Task: estimate the r²SCAN+rVV10 result for tetragonal AgInGeSe₄ [I4̄, no. 82].
Answer: hydrostatic pressure coefficient of the energy gap -33.9 meV/GPa, computed dE_g/d ln V 1.09 eV, computed dE_g^dir/d ln V 1.09 eV and bulk modulus −V(∂P/∂V) 32.0 GPa

Task: estimate the r2SCAN result for monoclinic Lu(SeO₃)F [P2₁/c, no. 14].
Answer: hydrostatic pressure coefficient of the energy gap -6.5 meV/GPa, computed dE_g/d ln V 0.46 eV, computed dE_g^dir/d ln V 0.70 eV and bulk modulus −V(∂P/∂V) 70.5 GPa

Task: estimate the r²SCAN+U result for trigonal NiTiWO₆ [P3̄1c, no. 163].
Answer: hydrostatic pressure coefficient of the energy gap -7.0 meV/GPa, computed dE_g/d ln V 1.06 eV, computed dE_g^dir/d ln V 0.93 eV, log-log slope of magnetic moment versus volume 0.06 and bulk modulus −V(∂P/∂V) 150 GPa

Task: estimate the r²SCAN+rVV10 result for Li2C2O2N8·4H2O [P-1].
Answer: hydrostatic pressure coefficient of the energy gap -10.1 meV/GPa, computed dE_g/d ln V 0.25 eV, computed dE_g^dir/d ln V -0.28 eV and bulk modulus −V(∂P/∂V) 24.5 GPa

Q: What does r²SCAN+rVV10 give for antifluorite potassium hexabromorhenate [Fm3̄m, no. 225]?
A: The hydrostatic pressure coefficient of the energy gap is -106 meV/GPa, the computed dE_g/d ln V is 2.01 eV, the computed dE_g^dir/d ln V is 1.63 eV, the log-log slope of magnetic moment versus volume is 0.12 and the bulk modulus −V(∂P/∂V) is 19.0 GPa.

Task: estimate the r2SCAN result for orthorhombic Ba₃Cu₂O₄Cl₂ [Pmma, no. 51].
Answer: hydrostatic pressure coefficient of the energy gap -12.5 meV/GPa, computed dE_g/d ln V 0.73 eV, computed dE_g^dir/d ln V 0.66 eV, log-log slope of magnetic moment versus volume 0.05 and bulk modulus −V(∂P/∂V) 58.6 GPa

Task: estimate the r2SCAN result for rhombohedral KPd₂O₃ [R3̄m, no. 166].
Answer: hydrostatic pressure coefficient of the energy gap 16.5 meV/GPa, computed dE_g/d ln V -1.12 eV, computed dE_g^dir/d ln V -1.27 eV and bulk modulus −V(∂P/∂V) 67.8 GPa

Q: What does r2SCAN give for monoclinic YAg₂SbS₄ [P2/m, no. 10]?
A: The hydrostatic pressure coefficient of the energy gap is -46.3 meV/GPa, the computed dE_g/d ln V is 3.07 eV, the computed dE_g^dir/d ln V is -0.03 eV and the bulk modulus −V(∂P/∂V) is 66.4 GPa.

Q: What does r2SCAN give for β-BBO (BBO)?
A: The hydrostatic pressure coefficient of the energy gap is 85.1 meV/GPa, the computed dE_g/d ln V is -4.09 eV, the computed dE_g^dir/d ln V is -4.38 eV and the bulk modulus −V(∂P/∂V) is 48.1 GPa.
As measured, it has a bulk modulus of 60.6 GPa (β).

Task: estimate the r²SCAN+rVV10 result for tetragonal AgInSiSe₄ [I4̄, no. 82].
Answer: hydrostatic pressure coefficient of the energy gap 97.7 meV/GPa, computed dE_g/d ln V -3.30 eV, computed dE_g^dir/d ln V -0.85 eV and bulk modulus −V(∂P/∂V) 33.8 GPa

Q: What does r2SCAN give for Ba2Ag(PO4)2 [C2/m]?
A: The hydrostatic pressure coefficient of the energy gap is 7.0 meV/GPa, the computed dE_g/d ln V is -0.43 eV, the computed dE_g^dir/d ln V is -0.63 eV, the log-log slope of magnetic moment versus volume is 0.08 and the bulk modulus −V(∂P/∂V) is 61.8 GPa.

Task: estimate the r2SCAN result for orthorhombic Li₃RhH₄ [Cmcm, no. 63].
Answer: hydrostatic pressure coefficient of the energy gap -18.2 meV/GPa, computed dE_g/d ln V 0.76 eV, computed dE_g^dir/d ln V 0.53 eV and bulk modulus −V(∂P/∂V) 41.7 GPa

Q: What does r²SCAN+rVV10 give for PdH6C4O4 [P21/m]?
A: The hydrostatic pressure coefficient of the energy gap is -113 meV/GPa, the computed dE_g/d ln V is 1.10 eV, the computed dE_g^dir/d ln V is 1.16 eV and the bulk modulus −V(∂P/∂V) is 9.8 GPa.

Q: What does r²SCAN+rVV10 give for trigonal Sr₃Te₂S [P3̄m1, no. 164]?
A: The hydrostatic pressure coefficient of the energy gap is -66.4 meV/GPa, the computed dE_g/d ln V is 2.74 eV, the computed dE_g^dir/d ln V is 2.04 eV and the bulk modulus −V(∂P/∂V) is 41.2 GPa.

Task: estimate the r²SCAN+rVV10 result for monoclinic CsGa₃S₅ [P2₁/c, no. 14].
Answer: hydrostatic pressure coefficient of the energy gap 78.1 meV/GPa, computed dE_g/d ln V -1.80 eV, computed dE_g^dir/d ln V -1.85 eV and bulk modulus −V(∂P/∂V) 23.0 GPa

Task: estimate the r²SCAN+U result for triclinic MgVF₆ [P1̄, no. 2].
Answer: hydrostatic pressure coefficient of the energy gap 13.3 meV/GPa, computed dE_g/d ln V -0.24 eV, computed dE_g^dir/d ln V 0.30 eV, log-log slope of magnetic moment versus volume 0.00 and bulk modulus −V(∂P/∂V) 17.7 GPa

Task: estimate the r2SCAN result for monoclinic Ag₂BiZnF₈ [P2/m, no. 10].
Answer: hydrostatic pressure coefficient of the energy gap -128 meV/GPa, computed dE_g/d ln V 2.22 eV, computed dE_g^dir/d ln V 2.33 eV, log-log slope of magnetic moment versus volume 0.09 and bulk modulus −V(∂P/∂V) 17.3 GPa

Task: estimate the r2SCAN result for CsLa(CO3)2 [C2/c].
Answer: hydrostatic pressure coefficient of the energy gap 70.7 meV/GPa, computed dE_g/d ln V -3.26 eV, computed dE_g^dir/d ln V -3.26 eV and bulk modulus −V(∂P/∂V) 46.2 GPa

Q: What does r2SCAN give for orthorhombic potassium strontium phosphate [Pnma, no. 62]?
A: The hydrostatic pressure coefficient of the energy gap is 100 meV/GPa, the computed dE_g/d ln V is -6.98 eV, the computed dE_g^dir/d ln V is -6.98 eV and the bulk modulus −V(∂P/∂V) is 69.6 GPa.
In experiments on it, the bulk modulus is 60 GPa (orthorhombic, high-pressure powder XRD).

Q: What does r²SCAN+U give for hexagonal dysprosium manganite [P6₃cm, no. 185] (remark: 4f levels left out; 4f moments left out)?
A: The hydrostatic pressure coefficient of the energy gap is 11.0 meV/GPa, the computed dE_g/d ln V is -1.82 eV, the computed dE_g^dir/d ln V is -1.82 eV, the log-log slope of magnetic moment versus volume is 0.30 and the bulk modulus −V(∂P/∂V) is 166 GPa.
In the lab, DyMnO3 (orthorhombic, Pnma) shows a bulk modulus of 192 GPa (298 K, Birch-Murnaghan fit, K0' free, high-pressure synchrotron XRD).

Task: estimate the r²SCAN+U result for monoclinic BaZnCrF₇ [P2₁/c, no. 14].
Answer: hydrostatic pressure coefficient of the energy gap 9.5 meV/GPa, computed dE_g/d ln V -0.63 eV, computed dE_g^dir/d ln V -0.62 eV, log-log slope of magnetic moment versus volume 0.02 and bulk modulus −V(∂P/∂V) 66.2 GPa

Task: estimate the r2SCAN result for orthorhombic lanthanum selenite [Pnma, no. 62].
Answer: hydrostatic pressure coefficient of the energy gap -3.9 meV/GPa, computed dE_g/d ln V 0.24 eV, computed dE_g^dir/d ln V 0.38 eV and bulk modulus −V(∂P/∂V) 61.1 GPa

Q: What does r²SCAN+U+rVV10 give for triclinic vanadium(III) chloride [P1̄, no. 2]?
A: The hydrostatic pressure coefficient of the energy gap is -55.1 meV/GPa, the computed dE_g/d ln V is 1.01 eV, the computed dE_g^dir/d ln V is 0.75 eV, the log-log slope of magnetic moment versus volume is 0.07 and the bulk modulus −V(∂P/∂V) is 18.2 GPa.

Q: What does r²SCAN+U give for Co3V(PO4)4 [Pm]?
A: The hydrostatic pressure coefficient of the energy gap is 4.1 meV/GPa, the computed dE_g/d ln V is -0.27 eV, the computed dE_g^dir/d ln V is 0.52 eV, the log-log slope of magnetic moment versus volume is 0.04 and the bulk modulus −V(∂P/∂V) is 65.9 GPa.

Task: estimate the r²SCAN+rVV10 result for triclinic BaSbSe₂F [P1̄, no. 2].
Answer: hydrostatic pressure coefficient of the energy gap -124 meV/GPa, computed dE_g/d ln V 3.17 eV, computed dE_g^dir/d ln V 2.16 eV and bulk modulus −V(∂P/∂V) 25.5 GPa

Task: estimate the r²SCAN+rVV10 result for monoclinic Cu₂As₄S₃Cl₂ [P2₁/m, no. 11].
Answer: hydrostatic pressure coefficient of the energy gap -11.5 meV/GPa, computed dE_g/d ln V 0.28 eV, computed dE_g^dir/d ln V 0.16 eV and bulk modulus −V(∂P/∂V) 24.7 GPa

Task: estimate the r²SCAN+rVV10 result for triclinic C₂₄H₂₂O₄ [P1̄, no. 2].
Answer: hydrostatic pressure coefficient of the energy gap -50.0 meV/GPa, computed dE_g/d ln V 0.60 eV, computed dE_g^dir/d ln V 0.41 eV and bulk modulus −V(∂P/∂V) 12.0 GPa

Task: estimate the r²SCAN+rVV10 result for trigonal ordered Mg₀.₅Cd₀.₅Se [P3m1, no. 156].
Answer: hydrostatic pressure coefficient of the energy gap 55.4 meV/GPa, computed dE_g/d ln V -2.88 eV, computed dE_g^dir/d ln V -2.88 eV and bulk modulus −V(∂P/∂V) 52.0 GPa

Task: estimate the r²SCAN+rVV10 result for Ba3Ge4P6 [P21/m].
Answer: hydrostatic pressure coefficient of the energy gap -22.4 meV/GPa, computed dE_g/d ln V 1.14 eV, computed dE_g^dir/d ln V 1.19 eV and bulk modulus −V(∂P/∂V) 50.9 GPa

Task: estimate the r2SCAN result for triclinic ordered CaZr₀.₅Ti₀.₅GeO₅ [P1̄, no. 2].
Answer: hydrostatic pressure coefficient of the energy gap 26.1 meV/GPa, computed dE_g/d ln V -2.93 eV, computed dE_g^dir/d ln V -3.05 eV and bulk modulus −V(∂P/∂V) 112 GPa

Task: estimate the r2SCAN result for triclinic RbVO₂(IO₃)₂ [P1̄, no. 2].
Answer: hydrostatic pressure coefficient of the energy gap -42.3 meV/GPa, computed dE_g/d ln V 0.94 eV, computed dE_g^dir/d ln V 0.87 eV and bulk modulus −V(∂P/∂V) 22.2 GPa

Q: What does r2SCAN give for La2PdInO6 [P21/c]?
A: The hydrostatic pressure coefficient of the energy gap is -10.0 meV/GPa, the computed dE_g/d ln V is 1.56 eV, the computed dE_g^dir/d ln V is 1.07 eV, the log-log slope of magnetic moment versus volume is 0.26 and the bulk modulus −V(∂P/∂V) is 155 GPa.